Calculated properties

## LiTl5O8 (space group F-43m)
DFT-HSE06 results
calculated minimum direct band gap: 0.42 eV
calculated density: 9.34 g cm⁻³
E_compound − E_competing phases: 54 meV per atom

## Ba₂SrSc₂O₆ (space group I4/mmm)
DFT-HSE06 results
calculated minimum direct band gap: 4.03 eV
calculated electronic band gap Eg with SOC included: 4.03 eV

## 2H-LiNbS₂
DFT-HSE06 results
calculated minimum direct band gap: 1.95 eV
calculated electronic band gap Eg with SOC included: 1.14 eV

## CsCu₂TaSe₄ (space group Ama2)
DFT-HSE06 results
calculated minimum direct band gap: 2.73 eV
calculated electronic band gap Eg with SOC included: 2.64 eV

## SrAl₂O₄ (space group Pnma)
DFT-HSE06 results
calculated minimum direct band gap: 6.25 eV
calculated electronic band gap Eg with SOC included: 6.25 eV
measured: SrAl2O4 (P21): band gap 6.5 eV, optical gap 6.5 eV (onset of fundamental absorption in VUV spectra)

## Ca₃WO₆ (space group P2₁/c)
HSEsol results
calculated minimum direct band gap: 4.96 eV
calculated density: 5.30 g cm⁻³
E_compound − E_competing phases: 14 meV per atom

## BaSi2-type BaGe₂
DFT-HSE06 results
calculated minimum direct band gap: 1.11 eV
calculated electronic band gap Eg with SOC included: 0.99 eV
measured: band gap 1.0 eV (orthorhombic)

## Rb3Li(O2)4 (space group I4/mmm)
DFT-HSE06 results
calculated minimum direct band gap: 0.46 eV
calculated electronic band gap Eg with SOC included: 0.31 eV
calculated density: 3.01 g cm⁻³
E_compound − E_competing phases: 117 meV per atom

## Ag₂CdSnTe₄ (space group I4̄)
DFT-HSE06 results
calculated minimum direct band gap: 0.77 eV
calculated electronic band gap Eg with SOC included: 0.53 eV

## SrGa₂Te₂Se₂ (space group Fddd)
DFT-HSE06 results
calculated minimum direct band gap: 2.04 eV
calculated electronic band gap Eg with SOC included: 1.89 eV
calculated density: 5.00 g cm⁻³
E_compound − E_competing phases: 15 meV per atom

## Li8Te2O9 (space group P-1)
DFT-HSE06 results
calculated minimum direct band gap: 4.79 eV
calculated electronic band gap Eg with SOC included: 4.60 eV

## RbNaCdO₂ (space group I4̄m2)
DFT-HSE06 results
calculated minimum direct band gap: 2.39 eV

## perovskite YGaO₃ (space group Pnma)
DFT-HSE06 results
calculated minimum direct band gap: 5.92 eV

## Cd₄Se₃S (space group Pmn2₁)
DFT-HSE06 results
calculated minimum direct band gap: 1.68 eV
calculated electronic band gap Eg with SOC included: 1.58 eV

## Al₄SnO₇ (space group Pmn2₁)
DFT-HSE06 results
calculated minimum direct band gap: 5.08 eV
calculated electronic band gap Eg with SOC included: 4.65 eV

## CoAl₂O₄ (space group Fd3̄m)
r2SCANh results
calculated minimum direct band gap: 4.15 eV
calculated density: 4.46 g cm⁻³
E_compound − E_competing phases: -52 meV per atom
measured: density 4.37 g/cm³ (cubic); CoAl2O4 (Fd-3m): band gap 3.9 eV (powder, nanostructure, diffuse reflectance)

## LuVO₄ (space group Cmcm)
DFT-HSE06 results
calculated minimum direct band gap: 4.99 eV
calculated density: 5.54 g cm⁻³
E_compound − E_competing phases: 59 meV per atom
measured: LuVO4 (I41/amd): band gap 3.8 eV (single crystal); LuVO4 (zircon type, I41/amd): density 6.23 g/cm³

## BiMg₂O₂(AsO₄) (space group Cmcm)
DFT-HSE06 results
calculated minimum direct band gap: 4.86 eV

## CuMg₂GaSe₄ (space group I4̄2m)
HSE06+D3 results
calculated minimum direct band gap: 2.40 eV
calculated electronic band gap Eg with SOC included: 2.34 eV
calculated density: 4.45 g cm⁻³
E_compound − E_competing phases: 68 meV per atom

## Ca₂SeI₂ (space group R3̄m)
HSE06+D3 results
calculated minimum direct band gap: 4.47 eV
calculated electronic band gap Eg with SOC included: 3.34 eV
calculated density: 4.25 g cm⁻³
E_compound − E_competing phases: 15 meV per atom

## ilmenite MgTiO₃
HSEsol results
calculated minimum direct band gap: 5.42 eV
calculated density: 4.00 g cm⁻³
E_compound − E_competing phases: -18 meV per atom
measured: band gap 3.7 eV (geikielite), density 3.84 g/cm³ (rhombohedral)

## AgCuIn₂S₄ (space group I4̄)
DFT-HSE06 results
calculated minimum direct band gap: 1.28 eV
calculated electronic band gap Eg with SOC included: 1.27 eV

## BeGeN2 (space group Pmc21)
DFT-HSE06 results
calculated minimum direct band gap: 4.86 eV
calculated density: 4.99 g cm⁻³
E_compound − E_competing phases: -152 meV per atom
measured: band gap 4.9 eV (powder, diffuse reflectance)

## CaCoOSe (space group P6₃mc)
DFT-HSE06 results
calculated minimum direct band gap: 2.80 eV

## Cs2SrCl4 (space group I4/mmm)
DFT-HSE06 results
calculated minimum direct band gap: 6.23 eV

## zincblende ZnS (space group F4̄3m)
DFT-HSE06 results
calculated minimum direct band gap: 3.43 eV
measured: band gap 3.66 eV (β)

## La₂SbN (space group Cmce)
DFT-HSE06 results
calculated minimum direct band gap: 0.17 eV

## ZrP₄O₁₂ (space group Pbcn)
DFT-HSE06 results
calculated minimum direct band gap: 6.32 eV

## LuBi₇Ge₆O₂₄ (space group R3)
r2SCANh results
calculated minimum direct band gap: 5.00 eV
calculated electronic band gap Eg with SOC included: 4.49 eV
calculated density: 7.12 g cm⁻³
E_compound − E_competing phases: 22 meV per atom

## Ca₂PtN₂ (space group I4/mmm)
DFT-HSE06 results
calculated minimum direct band gap: 1.32 eV

## CdGeO₃ (space group C2/c)
DFT-HSE06 results
calculated minimum direct band gap: 3.43 eV

## Ag₂HgSnTe₄ (space group I4̄2m)
DFT-HSE06 results
calculated minimum direct band gap: 0.29 eV
calculated electronic band gap Eg with SOC included: 0.00 eV
calculated density: 6.37 g cm⁻³
E_compound − E_competing phases: -9 meV per atom